Calculated properties

- barium samarium indium telluride Ba$_2$SmInTe$_5$ (space group Cmc2$_1$): MS2 (remark: 4f levels left out) computed band gap 0.9 eV
- barium gold sulfide BaAu$_2$S$_2$ (space group I4$_1$/amd): GW (G₀W₀@r²SCAN) computed band gap 3.0 eV; vs lab value: band gap = 2.49 eV
- zinc tungsten nitride ZnWN$_2$ (space group P6$_3$mc): GW (G₀W₀@HSE06) computed band gap 0.5 eV
- Ag1 Cu1 Ge1 Hg1 Se4 (space group I$\bar{4}$): GW (G₀W₀@HSE06) computed band gap 0.6 eV